When CoV₃Ta₂ (R3̄m, no. 166) is calculated with HSE06, the DOS near EF (about ±0.4 eV) is 0.770 states/eV per atom.
We ran rMS-RPBEl on Ga_Ba× in Ga₃Pt₄Ba₂Sb (C222, no. 21) (30 atoms per supercell) and found that its DOS near EF (about ±0.4 eV) is 0.451 states/eV per atom.
We ran HSE06 on Sc2Mo2C3 (P-1) and found that its volume per atom is 13 A^3/atom.
We ran r2SCAN on Ca_Mg (site 1 of 4) in AlIn₂Mg₉ (P4/mmm, no. 123) (site fraction 1/36) and found that its lattice parameter a is 4.459 Å, its c-axis lattice parameter is 13.29 Å, its avg. dopant–NN distance (12 neighbors) is 3.196 Å and its lattice volume change on a per-atom basis is 1.378 %.
When C_N (next to 2 Si and 2 Sn) in Sn₃GeSi₂N₈ (R3m, no. 160) (site fraction 1/16) is calculated with HSE06, the calculated largest energy gap near the Fermi level is 1.234 eV and the calculated HOMO-LUMO gap is 0.000 eV.
When Sn_Ti× in SnTi₂ZrSe₈ (C2/m, no. 12) (36 atoms per supercell) is calculated with HSE06+D3(BJ), the DOS near EF (about ±0.4 eV) is 0.121 states/eV per atom.
When Cu₃SbTe₂S₂ (P1, no. 1) is calculated with LDA, the DOS near EF (about ±0.4 eV) is 0.435 states/eV per atom.
When Ca3Al3Si2TaO14 (P321) is calculated with B1WC, the calculated largest energy gap near the Fermi level is 6.203 eV and the calculated HOMO-LUMO gap is 6.203 eV.
We ran HSE06 on Lu₄Se₃S (Pm3̄m, no. 221) and found that its volume per atom is 22 A^3/atom.
When Va_Te× (site 1 of 2) in Ge₆SSe₃Te₂ (P1, no. 1) (vs. pure elements, 36 atoms/cell) is calculated with PBEsol, the E_f is 2.1 eV.
We ran HSE06 on Va_C× (next to 3 Cr and 3 Ti) in CrTi₃C₄ (R3̄m, no. 166) (32 atoms per supercell) and found that its DOS near EF (about ±0.4 eV) is 0.184 states/eV per atom, its spin polarisation near the Fermi level is 31.09 %, its total spin moment per cell is 8.031 Bohr magnetons and its highest spin magnetic moment among all atomic sites is 2.261 Bohr magnetons.
When Xeᵢ× in GaAgMgBa (R3m, no. 160) (32 atoms per supercell) is calculated with PBEsol, the DOS near EF (about ±0.4 eV) is 0.590 states/eV per atom.
We ran PBEsol on Nb_Ti (8-fold site) in hexagonal pentatitanium trisilicide (site fraction 1/30) and found that its substitutional energy is 0.3 eV.
We ran HSE06 on a nanosheet of TaSn₂TiS₈ and found that its DOS near EF (about ±0.4 eV) is 0.152 states/eV per atom.
When BiSc₃Te₂ (Immm, no. 71) is calculated with vdW-DF3-opt2, the DOS near EF (about ±0.2 eV) is 0.638 states/eV per atom.
When an AlZnCuNi(110) slab (P4mm, no. 99) (8.2 Å slab) is calculated with r2SCAN, the calculated VBM–CBM gap is 0.0 eV.
When an Ag₃La₅(110) slab (P4/mmm, no. 123) (13.3 Å slab) is calculated with HSEsol (remark: doubtful: it includes the strain energy of another functional's geometry), the surface energy σ is 0.8 J/m2.
When Zn₄MgO₅ (Immm, no. 71) is calculated with GW (G₀W₀@HSE06), the calculated largest energy gap near the Fermi level is 3.817 eV and the calculated HOMO-LUMO gap is 3.817 eV. When Mg0.2Zn0.8O (wurtzite, P63mc) is measured, the band gap is 3.58 eV (film, 300 K, UV-Vis transmittance and reflectance).
We ran r2SCAN+SOC on Va_Nb× (site 2 of 3) in Nb₅Ge (Cmmm, no. 65) (Ge-rich limit, 24-atom supercell) (remark: doubtful: it includes the strain energy of another functional's geometry) and found that its E_f is 2.8 eV.
When Ir_Al× in Al₄IrCaSi₂ (P4/mmm, no. 123) (vs. pure elements, 32 atoms/cell) is calculated with PET-OMat-S (machine-learned potential), the E_f is 0.3 eV.
When Sn substituting for V (8-fold site) in V3Mn4Si (R-3m) (1 in 12) is calculated with PET-OMat-S (machine-learned potential), the substitutional energy is 1.5 eV.
When I substituting for Se (next to 2 Bi and 1 Sb) in BiSbSe2Te (P-1) (1 in 12) is calculated with MS-PBEl (remark: doubtful: it includes the strain energy of another functional's geometry), the substitutional energy is 0.4 eV.
When NiPtFe₂Mn₂ (Amm2, no. 38) is calculated with HSE12s, the DOS near EF (about ±0.4 eV) is 0.391 states/eV per atom, the spin polarisation near the Fermi level is -56.33 % and the highest spin magnetic moment among all atomic sites is 3.973 Bohr magnetons.
When the (010) surface of Cu5P2 (Ibam) (11.1 Å film) is calculated with r2SCAN, the surface energy σ is 0.9 J/m2.